Simulation summary

compound & space group & case & theory & remark & result & lab value \\
\hline
CsSnFBr$_{2}$ & P2$_{1}$/m & under 3 GPa pressure & HSE06 & - & unit-cell parameter a 8.252 Å; lattice parameter b 4.268 Å; cell length c 8.396 Å; density ρ 5.063 g cm⁻³; mean nearest-neighbour distance 2.588 Å; smallest first-neighbour distance of bromine 2.941 Å & - \\
CdZnIn4O8 & R3m & - & AM05 & - & effective mass of electrons 0.16 m0 & - \\
NbRu$_{3}$ & I4/mmm & - & r2SCAN & - & ρ$_{0λ}$ within the basal plane 5.843 10⁻¹⁶ Ω m²; (ρλ)_c 5.404 10⁻¹⁶ Ω m² & - \\
Cd4MgZnSe5Te & Cm & -3% biaxial strain in the (001) plane & r2SCAN & - & elastic strain energy 10.86 meV atom⁻¹; avg. in-plane stress (+ = tension) -2.088 GPa & - \\
Zr$_{2}$Co & I4/mcm & - & EAM (force field) & doubtful: it relaxed to a cell whose proportions differ from the given one's by over 8% & V/N 18.2 Å³ per atom & volume 18.62 Å³/atom (diffraction) \\
ordered SrAuGe$_{0.5}$Si$_{0.5}$ & P4mm & - & PBEsol & - & formation energy from the elements -0.52 eV per atom & - \\
BaMgTeSe & Pm & - & PBEsol & - & orientationally averaged electronic relative permittivity ε$_{r}$,∞ 7.179; orientationally averaged refractive index in the long-wavelength limit 2.679 & - \\
N & P63/mmc & +1.5% uniaxial strain along [11-20] & HSE06+D3 & - & computed direct gap E$_{g}$,dir 9.319 eV; elastic strain energy -0.078 meV atom⁻¹; axial stress under uniaxial loading (tensile positive) 0.070 GPa & N2 (Pa-3): optical gap 8.5 eV (film, 6 K, VUV absorption) \\
Sc2HfO5 & Cmcm & - & HSE06 & - & computed energy band gap 6.55 eV & - \\
MnV2S4 & P-1 & - & SevenNet-0 (machine-learned potential) & not the ground state & VRH shear modulus G 43.28 GPa; Young's modulus (Voigt–Reuss–Hill average) 99.31 GPa; ω$_{max}$(Γ) of the simulation cell 359.2 cm^-1; Poisson's ratio ν$_{H}$ in the Hill approximation 0.147; isotropic aggregate V$_{P}$ 4.871 km/s; polycrystalline transverse sound velocity 3.133 km/s & - \\
NaIrS$_{2}$ & P-3m1 & - & evGW0@r2SCAN & - & computed energy band gap 2.09 eV & - \\
Pt4BP & P4/mmm & - & HSE06 & - & D(E) averaged from about 0.2 eV below to about 0.2 eV above E$_{F}$ 0.198 states/eV per atom & - \\